Calculated properties

At the LDA level, SnZrPb2O6 [Amm2] (-3% biaxial strain in the (100) plane) shows a mean electron mass of 0.44 m_e.
According to PBEsol, Cu4Ni3 [I4/mmm] (at 4 GPa) has a lattice constant a of 2.470 Å, a lattice constant c of 24.47 Å, a density of 9.570 g/cm³, a mean distance to the nearest neighbour of 2.449 Å, a shortest distance from Cu to its first shell of neighbours of 2.461 Å and a longest distance from Cu to its first shell of neighbours of 2.507 Å.
According to PET-MAD-S 1.6 (machine-learned potential), W6BaO18 [P6mm] (-3% biaxial strain in the (0001) plane) has an energy relative to the unstrained cell of 36.92 meV/atom and a mean in-plane stress, positive in tension of -14.36 GPa.
At the MEAM (force field) level, 4H-SiC [P63mc] (started as P63mc (form 2)) shows a volume of 10.4 Å³/atom. Experimentally, SiC (R3m) has a volume of 10.35 Å³/atom (diffraction).
According to optB86b-vdW, In4Ga2P3As3 [Cm] (-1.5% biaxial strain in the (001) plane) (remark: doubtful: the gap is so narrow that the bands may be inverted) has a mean electron mass of 0.03 m_e.
According to PBEsol, Mg2OS [P-6m2] (at 10 GPa) has a lattice constant a of 3.190 Å, a lattice constant c of 5.627 Å, a density of 3.238 g/cm³, a mean distance to the nearest neighbour of 2.275 Å and a mean distance from the Mg site to its 8 nearest neighbours of 2.444 Å.
At the PBE level, ScFe2Co2Ge2 [Pnnm] shows an energy of formation of -0.35 eV/atom.
At the r2SCAN level, V3Ag2S6Te [P-62m] (+2.4% uniaxial strain along [1-100]) shows a mean transverse strain of -0.473 %.
At the r2SCAN level, rocksalt rubidium iodide [Fm-3m] (at 4.5 GPa) shows a lattice constant a of 6.861 Å, a density of 4.367 g/cm³, a mean distance to the nearest neighbour of 3.431 Å, a shortest distance from Rb to its first shell of neighbours of 3.431 Å, a longest distance from Rb to its first shell of neighbours of 3.431 Å and a change in volume of -20.42 %. When RbI (NaCl type, Fm-3m) at ambient pressure is measured, the density is 3.55 g/cm³. When RbI (rocksalt, Fm-3m) at ambient pressure is measured, a = 7.32 Å.
At the PBEsol level, Cs3Cl2Br [Immm] (-3.6% uniaxial strain along [100], other dimensions held) shows a static permittivity of 5.7.
According to WC, InPdLi2 [F-43m] has a volume of 16.1 Å³/atom.
According to PBEsol, ordered Hf0.5Ti0.5NbN2 [Pmm2] (-1.5% biaxial strain in the (001) plane) has a density of states within about 0.2 eV of the Fermi level of 0.411 states/eV per atom, an energy relative to the unstrained cell of 8.898 meV/atom and a mean in-plane stress, positive in tension of -8.947 GPa.
According to r2SCAN, IrMo [P-6m2] (remark: doubtful: it includes the strain energy of another functional's geometry) has an energy of formation of -0.18 eV/atom.
At the r2SCAN level, VTiBa2O6 [P4/mmm] shows a net moment of 0.10 μB/atom.
At the MS2 level, NbBiBa2O6 [Pmm2] (remark: doubtful) shows a mean electron mass of 1.58 m_e.
At the PBE level, AlGaNP [Pmm2] shows a lowest optical phonon at the zone centre (negative if imaginary) of 148.1 cm⁻¹.